Computed values

| Crystal | Symmetry | Theory | Cell parameter a [Å] | Length of lattice vector b [Å] | Lattice parameter c [Å] | D_calc [g/cc] | Average nearest-neighbour interatomic distance [Å] | Minimum distance between any two atoms [Å] | measured |
|---|---|---|---|---|---|---|---|---|---|
| SnTiSb | No. 70 | DFT (r2SCAN) | 5.481 | 9.800 | 19.49 | 7.316 | 2.867 | 2.808 | a = 5.489, b = 9.845, c = 19.151 Å (diffraction, on the paper's own axes) |